Computed values

At the optPBE-vdW level, CuIrBa2 (space group R3m) shows a mean atomic volume of 35.2 Å³/atom. At the PET-OMat-S (machine-learned potential) level, AlAgNiZr (space group P-3m1) shows a mean atomic volume of 16.8 Å³/atom. According to PBEsol, TiZrRa2O6 (space group Fm-3m) has a mean atomic volume of 14.0 Å³/atom. According to PBEsol, Au2CaSi (space group R-3m) has a mean atomic volume of 20.6 Å³/atom. According to vdW-DF3-opt1, NiMo (space group Pmma) has a mean atomic volume of 12.7 Å³/atom. At the r²SCAN level, PbLiP (space group P4/nmm) shows a mean atomic volume of 20.6 Å³/atom. According to N12, PbS2 (space group I4/mcm) has a mean atomic volume of 23.2 Å³/atom. According to r2SCAN+SOC, VMoB4 (space group P6/mmm) has a mean atomic volume of 8.2 Å³/atom. At the r2SCAN+rVV10 level, ZnNiPdCa2 (space group Imm2) (+1.5% (001) biaxial strain) shows a mean atomic volume of 20.1 Å³/atom. At the PBEsol level, Ga5InP3Sb3 (space group P3m1) shows a mean atomic volume of 25.1 Å³/atom. According to r2SCAN+SOC, Ni2YSi2 (space group I4/mmm) (+2% (110) biaxial strain) has a mean atomic volume of 15.1 Å³/atom. In experiments on unstrained Ni2YSi2 (I4/mmm), the volume is 14.97 Å³/atom (diffraction). At the OFR2 level, Cu2Ti (space group P4/nmm) shows a mean atomic volume of 13.1 Å³/atom. At the PET-OMAD-S+D3(BJ) (machine-learned potential) level, 1T-ZrS2 (space group P-3m1) shows a mean atomic volume of 20.4 Å³/atom. At the PBEsol level, L12 Pd3Fe (+3% (110) biaxial strain) shows a mean atomic volume of 14.6 Å³/atom. According to PET-OMat-S (machine-learned potential), AlGa2InAs4 (space group P-42m) has a mean atomic volume of 25.1 Å³/atom. At the LDA level, Ti3Cu (space group Fm-3m) (remark: doubtful) shows a mean atomic volume of 14.3 Å³/atom. When Ti3Cu (P4/mmm) is measured, the volume is 15.53 Å³/atom (diffraction). According to PBEsol, AlPdRhZr (space group I-4m2) has a mean atomic volume of 15.7 Å³/atom. At the HSE06 level, AlMgCa (space group P4/nmm) (under an applied pressure of 2 GPa) shows a mean atomic volume of 25.1 Å³/atom. According to PET-OMat-S (machine-learned potential), PtMn2W (space group P4/mmm) (ε_[110] = +1.6%, uniaxial) has a mean atomic volume of 13.8 Å³/atom. According to r²SCAN, MgBaPH (space group P63mc) has a mean atomic volume of 23.1 Å³/atom. At the optB88-vdW level, Ta4W (space group R-3m) shows a mean atomic volume of 17.7 Å³/atom. According to TPSS, MgSn2Se3 (space group P-3m1) has a mean atomic volume of 25.4 Å³/atom. At the PBEsol level, SnGaCu2Sr (space group Imm2) shows a mean atomic volume of 19.9 Å³/atom. At the SevenNet-l3i5 (machine-learned potential) level, Bi2Ga2CaO7 (space group R32) shows a mean atomic volume of 16.9 Å³/atom. At the LDA level, TaNbSi2C4 (space group P3m1) (-3% biaxial strain in the (10-10) plane) shows a mean atomic volume of 11.6 Å³/atom. According to r²SCAN, Zr2Lu3Sc (space group P-62m) has a mean atomic volume of 26.1 Å³/atom. At the rVV10 level, GeSb2Te4 (space group R3m) (+1% biaxial strain in the (0001) plane) shows a mean atomic volume of 33.6 Å³/atom. According to LDA, Pt4Sc3YSb4 (space group P-43m) has a mean atomic volume of 20.9 Å³/atom. According to r²SCAN, AlGa2NAs2 (space group Cm) has a mean atomic volume of 18.2 Å³/atom. At the HSE06 level, V4Si3Ge (space group R3) shows a mean atomic volume of 13.2 Å³/atom. According to r²SCAN, Cd3PbSTe3 (space group P3m1) has a mean atomic volume of 35.1 Å³/atom. At the PBEsol level, Al2Zn4Ba2SiGe (space group Amm2) (ε_[001] = -2.25%, uniaxial) shows a mean atomic volume of 20.8 Å³/atom.